formula & symmetry & case & functional & remark & result & measured \\
\hline
monoclinic PNO$_{2}$F$_{6}$ & C2/m & (001)-plane biaxial strain: +1% & r2SCAN+D3(BJ) & - & lattice constant a 8.648 Å; lattice constant b 5.586 Å; lattice constant c 4.759 Å; density 2.759 g/cm³; mean distance to the nearest neighbour 1.472 Å; shortest distance from F to its first shell of neighbours 1.611 Å & - \\
tetragonal CsNaBr$_{2}$ & P4/nmm & (001)-plane biaxial strain: -0.75% & HSE06+BSE & - & refractive index at 589 nm with excitons 1.833 & - \\
trigonal RbNaPb$_{2}$Bi$_{2}$ & P3m1 & - & HSE06 hybrid DFT & - & volume 38.5 Å³/atom & - \\
BaSrCa2Bi2O & I4mm & - & AK13 & - & hole mass (harmonic mean over directions) 0.338 m_e & - \\
MoWO6 & P4mm & -3% biaxial strain in the (001) plane & vdW-DF & without LO-TO splitting & highest zone-center phonon frequency 1035 cm-1 & - \\
monoclinic Mn$_{3}$NiAl$_{4}$ & C2/m & - & SCAN+rVV10 & - & density of states within about 0.4 eV of the Fermi level 0.472 states/eV per atom; spin polarisation near the Fermi level -27.99 %; largest spin moment on one atom 3.205 μB & - \\
monoclinic TaAs$_{2}$ & C2/m & strained +1.5% in shear between [010] and [001] & PET-OMat-S (machine-learned potential) & - & energy relative to the unstrained cell 1.155 meV/atom; shear stress 1.319 GPa & - \\
InSnBi & Cm & - & PET-OMat-S (machine-learned potential) & - & volume 33.8 Å³/atom & - \\
tetragonal TiMn$_{2}$Mg & P4/mmm & - & PBEsol+SOC & doubtful & density of states within about 0.2 eV of the Fermi level 0.898 states/eV per atom; largest spin moment on one atom 2.246 μB; largest orbital moment on one atom, in size 0.015 μB & - \\
triclinic As$_{2}$S$_{3}$ & P$\bar{1}$ & (001)-plane biaxial strain: +1% & HSE06+D3 & - & calculated smallest direct gap 3.081 eV; energy relative to the unstrained cell 0.804 meV/atom; mean in-plane stress, positive in tension 0.507 GPa & unstrained As2S3 (phase not stated): smallest direct gap 2.8 eV (single crystal, absorption) \\
Li3TaO4 & I-43m & - & GW (G0W0 from r2SCAN) & - & calculated smallest direct gap 6.978 eV & Li3TaO4 (alloy, Fm-3m): smallest direct gap 4.95 eV (diffuse reflectance) \\
hexagonal Mo$_{4}$AlRuN$_{2}$ & P$\bar{6}$m2 & - & r2SCAN meta-GGA & - & lattice constant a 2.825 Å; lattice constant c 14.59 Å; density 8.886 g/cm³; mean distance to the nearest neighbour 2.308 Å; shortest distance from N to its first shell of neighbours 2.144 Å; longest distance from N to its first shell of neighbours 2.187 Å & - \\
monoclinic PdNiGe$_{2}$ & P2$_{1}$/m & uniaxial strain ∥ [001]: -1.2% & r2SCAN meta-GGA & - & volume 14.7 Å³/atom & - \\
monoclinic Sr$_{2}$Bi$_{2}$O$_{7}$ & C2/m & - & GW (G0W0 from HSE06) & - & calculated band gap 3.58 eV & - \\
tetragonal ScMnGe & P4/nmm & - & SevenNet-l3i5 (machine-learned potential) & without LO-TO splitting & highest zone-center phonon frequency 243 cm-1 & - \\
Ga2Se3 & P61 & on the lattice of Ga2S3 & r2SCAN meta-GGA & - & mean electron effective mass 0.25 m_e & - \\
ZrSnPtS6 & P3m1 & - & optPBE-vdW & doubtful: it includes the strain energy of another functional's geometry & formation energy -0.89 eV/atom & - \\
hexagonal MoS$_{2}$ & P$\bar{6}$m2 & (0001)-plane biaxial strain: +1.5% & PET-OMat-S+D3(BJ) (machine-learned potential) & - & energy relative to the unstrained cell 6.371 meV/atom; mean in-plane stress, positive in tension 3.722 GPa & - \\
cubic perovskite PbSnO$_{3}$ & - & - & r2SCAN meta-GGA & - & formation energy -1.58 eV/atom & - \\
NbSe2 & P63/mmc & - & vdW-DF-cx & - & density of states within about 0.4 eV of the Fermi level 0.629 states/eV per atom & - \\
tetragonal AgAlSe$_{2}$ & P$\bar{4}$m2 & - & mBEEF & doubtful: it includes the strain energy of another functional's geometry & energy relative to the I-42d order 36.74 meV/atom & - \\
tetragonal UBiTe & P4/nmm & (001)-plane biaxial strain: +3% & r2SCAN meta-GGA & - & volume 32.5 Å³/atom & - \\
orthorhombic Ir$_{7}$Pt & Fmm2 & uniaxial strain ∥ [001]: -3% & DFT-LDA & - & density of states within about 0.2 eV of the Fermi level 1.224 states/eV per atom & - \\
trigonal W$_{2}$VSnSe$_{8}$ & P3m1 & - & rMS-RPBEl & doubtful: it includes the strain energy of another functional's geometry & formation energy -0.22 eV/atom & - \\